Simulation summary

formula; space group; functional; bulk modulus [GPa]; experiment
TaNiCo; No. 194; r²SCAN; 244; -
ZrIn6; Fm-3m; PBEsol; 61; -
MgRu2Al3; No. 123; HSE06; 127; -
WNi2; No. 71; PBEsol; 278; -
Na4LiInO4; No. 5; PBEsol; 53; -
antifluorite Mg2Ge; Fm-3m; PBEsol; 53; bulk modulus 54.6 GPa (single crystal, from measured single-crystal elastic constants)
MnNi4Ga3; No. 166; PBEsol; 176; -
MgSc2Au; No. 225; PET-OMAD-S (machine-learned potential); 79; -
Sr4SbBiO; No. 107; HSE06; 39; -
Zr3Ti3SiAs2; No. 189; PBEsol; 150; -
KPN2; No. 227; PET-OMat-S (machine-learned potential); 168; -
PdNiSn; No. 131; PET-OMat-S (machine-learned potential); 116; -
Al2NP; No. 31; PBEsol; 119; -
CsKLi2Te2; P4mm; PBEsol; 17; -
SrSbAsO6; No. 149; optPBE-vdW; 102; -
Ta2Au2In; No. 139; PBEsol; 145; -